## CuOF [C2/m, #12]
BEEF-vdW results
remark: doubtful: the run may have ended in a false, metastable or unconverged electronic or spin state
net spin moment: 0.00 Bohr magnetons per atom

## Mn2CoGa [P4/mmm]
MS2 results
net spin moment: 2.01 Bohr magnetons per atom
experiment: Mn2CoGa (F-43m): saturation moment per atom 0.5125 μB (polycrystal, 5 K, SQUID VSM magnetisation)

## Fe₅CoRh₂ [I4/mmm, #139], (001) biaxial strain, ε_∥ = -2.25%, ε_⊥ = 0
HISS results
net spin moment: 2.39 Bohr magnetons per atom

## CsCoBr₃ [P6₃/mmc, #194]
r²SCAN results
net spin moment: 0.60 Bohr magnetons per atom

## Cr3Al2C2 [Cmmm]
r²SCAN results
remark: not the ground state
net spin moment: 0.78 Bohr magnetons per atom

## Ba₄ZrTaRu₂O₁₂ [R3̄m, #166], under biaxial strain of -1% in the (0001) plane
r²SCAN+D3(BJ) results
net spin moment: 0.15 Bohr magnetons per atom

## Co₂Ir₄GaAl [P4/mmm, #123]
PBEsol results
net spin moment: 0.69 Bohr magnetons per atom

## CdV₂O₄ [Cmcm, #63]
optPBE-vdW results
remark: not the ground state
net spin moment: 0.15 Bohr magnetons per atom

## Ta₃MoO₈ [I4/mmm, #139]
r²SCAN+D3(BJ)-ATM results
net spin moment: 0.42 Bohr magnetons per atom

## PuRhIn [P6̄2m, #189]
optB88-vdW results
remark: not the ground state
net spin moment: 1.72 Bohr magnetons per atom

## PuTl₃ [Pm3̄m, #221], under biaxial strain of +1.5% in the (111) plane
PBEsol results
net spin moment: 0.00 Bohr magnetons per atom

## CoNi [Pm3̄m, #221]
WC results
net spin moment: 1.14 Bohr magnetons per atom
experiment: CoNi (Fm-3m): saturation moment per atom 1.2 μB (extrapolated to 0 K and infinite field, magnetic induction)

## Sr₂CrNbO₆ [C2/m, #12], alternating spin-up and spin-down (110) planes
HSE06 results
net spin moment: 0.00 Bohr magnetons per atom

## VPdSi [Pnma, #62]
AM05 results
net spin moment: 0.11 Bohr magnetons per atom

## Sc₃Fe₂Co₆Ni [R3̄m, #166]
r²SCAN results
net spin moment: 1.08 Bohr magnetons per atom

## NpCuSbO [P4/nmm]
MVS results
net spin moment: 0.84 Bohr magnetons per atom

## Sc₂CoVO₆ [R3, #146]
PBEsol results
net spin moment: 0.20 Bohr magnetons per atom

## Ti₃Co₅Al₄ [Pmm2, #25], under biaxial strain of +4.5% in the (010) plane
AM05 results
net spin moment: 0.01 Bohr magnetons per atom

## CrAuPd₆ [P4/mmm, #123]
optB88-vdW results
remark: not the ground state
net spin moment: 0.35 Bohr magnetons per atom

## H2CoO2, sheet, spins parallel
HSE06 results
net spin moment: 0.60 Bohr magnetons per atom

## CrPdP [P6̄2m, #189], UUD spin structure
rVV10 results
net spin moment: 0.34 Bohr magnetons per atom

## VTi₂Si₂C₅ [P3m1, #156], under biaxial strain of -1.5% in the (112̄0) plane
r²SCAN results
net spin moment: 0.08 Bohr magnetons per atom

## CuSiF₆ [P3̄1c, #163]
MN12-SX results
net spin moment: 0.12 Bohr magnetons per atom

## Ce₂FeGe₄ [Amm2, #38], -1% uniaxial deformation along [100]
PBEsol results
net spin moment: 0.13 Bohr magnetons per atom